Computed values

| Crystal | Symmetry | Case | experimental value | Functional | Remark | Result |
|---|---|---|---|---|---|---|
| Ga7NP3Bi3 | R3m | - | - | DFT-PBEsol | - | density of states within about 0.4 eV of the Fermi level 0.221 states/eV per atom |
| ScZrRuCo | No. 99 | -1.2% isotropic strain within the (100) plane | - | PET-OMat-S (machine-learned potential) | - | volume 16.2 Å³/atom |
| Ca2CuO3 | No. 71 | +2% isotropic strain within the (100) plane | unstrained Ca2CuO3 (Immm): highest zone-centre phonon 670 cm⁻¹ (powder, FTIR transmission) | CHGNet 0.3.0 (machine-learned potential) | without LO-TO splitting | highest zone-center phonon frequency 504 cm-1 |
| Y3SbTe2 | No. 164 | same cell size and shape as In3SbTe2 | - | DFT (LDA) | - | density of states within about 0.2 eV of the Fermi level 0.467 states/eV per atom |
| Cd4STe3 | No. 38 | - | - | r2SCAN+D3(BJ) | - | formation energy -0.56 eV/atom |
| ScLaPt2Al2 | No. 164 | at p = 12 GPa | - | MACE-MPA-0 (machine-learned potential) | - | volume 18.2 Å³/atom |
| Sn4GeTe5 | No. 79 | - | - | DFT-PBEsol | doubtful: the cells may differ in a second way, such as a distortion that only some of them made, so their differences needn't come from the stated change; without LO-TO splitting | highest zone-center phonon frequency 116 cm-1 |
| Mo5GeSi4 | No. 123 | - | - | r2SCAN+rVV10+SOC | doubtful: it includes the strain energy of another functional's geometry | formation energy -0.01 eV/atom |
| zinc-blende ZnS | - | ε_[110] = +3%, uniaxial | unstrained ZnS (F-43m): volume 19.78 Å³/atom (diffraction) | WC | - | volume 19.9 Å³/atom |
| Au2CdSiSe3Te | No. 8 | - | - | PET-OMat-S (machine-learned potential) | - | volume 27.4 Å³/atom |
| Al4NP3 | No. 160 | - | - | PET-OMAD-S (machine-learned potential) | - | lowest optical phonon at the zone centre (negative if imaginary) 78.57 cm⁻¹ |
| MgZr2Rh3 | P4/mmm | - | - | DFT-PBEsol | - | density of states within about 0.2 eV of the Fermi level 0.600 states/eV per atom; shear modulus (Hill average) 46.22 GPa; Young's modulus (Hill average) 125.4 GPa; elastic constant C11 185.6 GPa; elastic constant C12 151.7 GPa; elastic constant C13 102.4 GPa |
| Li2BaBiP | No. 107 | - | - | PET-MAD-S 1.6 (machine-learned potential) | - | volume 24.4 Å³/atom |
| Nb5Cr | No. 65 | at p = 20 GPa | - | DFT-r2SCAN | - | volume 15.4 Å³/atom |
| Zr2VSi2Ge | Cmmm | - | - | PBEsol+SOC | - | net magnetic moment 0.14 μB/atom |
| CoPdCu2N | No. 123 | - | - | DFT (LDA) | - | volume 10.6 Å³/atom |
| SrCaNb2N2O4 | No. 107 | - | - | DFT-PBEsol | - | mean electronic relative permittivity 5.483; long-wavelength refractive index (mean over directions) 2.342; birefringence (extraordinary less ordinary index) 0.098 |
| CoInSi | No. 11 | +3% isotropic strain within the (010) plane | - | PBEsol+DMFT | - | calculated band gap 0.00 eV |
| EuNi3 | No. 166 | - | - | DFT-r2SCAN | without LO-TO splitting | highest zone-center phonon frequency 281 cm-1 |
| LaAgMg5 | No. 123 | - | - | PET-OMAD-S (machine-learned potential) | - | formation energy -0.06 eV/atom |
| Ba3Sn2O7 | No. 65 | (001) in-plane biaxial strain of +2%, no out-of-plane cell relaxation | - | DFT-r2SCAN | - | mean distance to the nearest neighbour 2.256 Å; shortest distance from Ba to its first shell of neighbours 2.806 Å; longest distance from Ba to its first shell of neighbours 2.960 Å |
| Sc2GaP | No. 63 | -1% isotropic strain within the (001) plane | - | optPBE-vdW | - | density of states within about 0.2 eV of the Fermi level 0.546 states/eV per atom; energy relative to the unstrained cell 1.725 meV/atom; mean in-plane stress, positive in tension -1.487 GPa |
| D022 TaPd3 | - | - | - | DFT-r2SCAN | - | density of states within about 0.2 eV of the Fermi level 0.339 states/eV per atom; mean Fermi velocity 5.589 10⁵ m/s; Drude plasma energy (mean over directions) 4.540 eV; Drude plasma energy (in the basal plane) 4.773 eV; Drude plasma energy (along c) 4.034 eV; resistivity times mean free path, ρλ (mean over directions) 15.04 10⁻¹⁶ Ω m² |
| Co5Ti | No. 38 | - | - | GAM | doubtful | volume 11.8 Å³/atom |
| NbSi2C3 | No. 119 | - | - | DFT-r2SCAN | - | formation energy 0.00 eV/atom |
| ferroelectric orthorhombic ZrO2 | - | - | ZrO2 (monoclinic, P21/c): smallest direct gap 5.3 eV (electron energy loss spectroscopy) | DFT-HSE06 | - | calculated smallest direct gap 5.632 eV |
| Cs2FeF5 | P4/mmm | - | - | DFT-r2SCAN | - | formation energy -2.90 eV/atom |
| RhPt2Ge2 | P-3m1 | - | - | DFT-HSE06 | - | calculated band gap 0.00 eV |
| Zr2NiPb | No. 11 | - | - | DFT-r2SCAN | without LO-TO splitting | highest zone-center phonon frequency 198 cm-1 |
| InYSn2 | No. 123 | - | - | PET-MAD-S 1.6 (machine-learned potential) | - | lowest optical phonon at the zone centre (negative if imaginary) 52.64 cm⁻¹ |
| Ba3BeN2O | No. 123 | - | - | DFT-HSE06 | doubtful | hole mass (harmonic mean over directions) 0.856 m_e |
| CaLu2Ru | P4/mmm | - | - | optB88-vdW | - | volume 26.1 Å³/atom |